Computed values

crystal; symmetry; case; lab value; theory; remark; result
K₃BAsP; Cc; -; -; vdW-DF; -; "reciprocal of the direction-averaged inverse hole effective mass 1.185 mₑ; E_mix (ref. K₃BP₂ and K₃BAs₂, both C2/c) 0.245 meV atom⁻¹"
ordered Ge₀.₂₅Si₀.₇₅; R3m; -0.8% biaxial strain in the (0001) plane; -; PET-OMAD-S (machine-learned potential); -; V/N 20 Å³ per atom
CuBiS₂; Pnma; at 4.5 GPa; -; DFT-PBEsol; without LO-TO splitting; ω_max(Γ) 359 cm-1
Rh2ZnGe; P4/mmm; -; -; SCAN; -; "average DOS within approximately ±0.2 eV of the Fermi level 0.363 states/eV per atom; average Fermi velocity 4.751 10⁵ m/s"
RhPtAl₂; I4/mmm; -; -; DFT-PBEsol; -; bulk modulus K 209 GPa
Ta₃Au; Cmmm; -; -; TM; -; "average DOS within approximately ±0.2 eV of the Fermi level 0.785 states/eV per atom; average Fermi velocity 3.930 10⁵ m/s"
Sr₂Ca₂Zn₂BiAs₃; Cm; -; -; DFT-HSE06; doubtful: it includes the strain energy of another functional's geometry; E_mix (ref. SrCaZnAs₂ and SrCaZnBi₂, both Cmc21) 15.03 meV atom⁻¹
GeSe2; R-3m; on the lattice of HfSe2; -; r2SCAN+D3(BJ); -; lowest Γ-point phonon frequency excluding acoustic modes (imaginary reported as negative) 94.17 cm-1
Ti₆Al₂O; Fm3̄m; -; -; DFT (LDA); -; heat of formation -1.0 eV atom⁻¹
Ti₃Cu₄Sn₂; P6̄2m; -; -; MACE-MPA-0 (machine-learned potential); -; heat of formation -0.1 eV atom⁻¹
HfZn₇; Fm3̄m; -; -; DFT-PBEsol; -; "Voigt-Reuss-Hill Poisson ratio ν_VRH 0.361; longitudinal sound speed in the polycrystalline material 3.900 km/s; transverse sound velocity vt of the polycrystalline aggregate 1.817 km/s; θD^el 245.0 K"
SnGe5; Cm; -; -; DFT-r2SCAN; -; V/N 25 Å³ per atom
HgZn₂CdSSe₃; Cm; -; -; PET-OMat-S (machine-learned potential); without LO-TO splitting; ω_max(Γ) 254 cm-1
YSc₂Ga₃N₆; P3̄m1; on the lattice of YSc2Al3N6; -; DFT-r2SCAN; -; "average nearest-neighbour interatomic distance 2.162 Å; mean distance between the gallium site and the 6 closest atoms 2.130 Å"
KAgPtF₆; P312; -; -; DFT-r2SCAN; without LO-TO splitting; ω_max(Γ) 579 cm-1
alpha-cristobalite SiO₂; P4₁2₁2; +2% uniaxial strain along [001]; unstrained SiO2 (P41212): highest zone-centre phonon 1196 cm⁻¹ (powder, infrared spectroscopy); DFT-PBEsol; without LO-TO splitting; ω_max(Γ) 1187 cm-1